Calculated properties

Crystal; Space group; Case; Theory; Remark; Energy of formation [eV per atom]; expt.
Al4In2Te3Se3; -; two-dimensional crystal; PBEsol; -; -0.43; -
Hf3TiSi2Ge2; Fmmm; -; PET-OMat-S (machine-learned potential); -; -0.45; -
alpha-strontium disilicide; -; -; revPBE; doubtful: it includes the strain energy of another functional's geometry; -0.41; SrSi2 (I41/amd): formation enthalpy = -120.9 kJ/mol, or -0.4177 eV/atom (298 K, Knudsen effusion mass spectrometry and weight loss)
ilmenite-type sodium bismuthate; -; -; r2SCAN; -; -1.28; -